Computed values

O4SiTi (P-6m2), under uniaxial strain of +1% in the [11-20] direction, other dimensions fixed / B3LYP / theoretical minimum direct band gap 5.654 eV
As3In4Sb (P-43m) / HSE / theoretical minimum direct band gap 0.401 eV
RbKZn2F6 (Fm-3m) / HSE06@PBE / theoretical minimum direct band gap 6.098 eV
InN2Sc (P4/mmm) / GW (G₀W₀@PBE) / theoretical minimum direct band gap 1.179 eV
wurtzite AlSb, (0001) in-plane biaxial strain of -1.5% / PBE0 / theoretical minimum direct band gap 2.496 eV; vs experiment: AlSb (F-43m): smallest direct gap 2.22 eV (single crystal, 300 K, p-type, electroreflectance)
PtSSe3Zr, two-dimensional structure, biaxially strained in plane by +0.75% / HSE06@PBE / theoretical minimum direct band gap 1.722 eV
BeO (F-43m) / HSE06@PBE / theoretical minimum direct band gap 9.458 eV; vs experiment: BeO (wurtzite, P63mc): band gap 10.6 eV
CuPt-ordered InGaAs2 (R3m), -1.5% biaxial strain in the (0001) plane, other dimensions held / LAK / theoretical minimum direct band gap 0.373 eV; vs experiment: unstrained Ga0.5In0.5As (alloy, F-43m): band gap 0.81 eV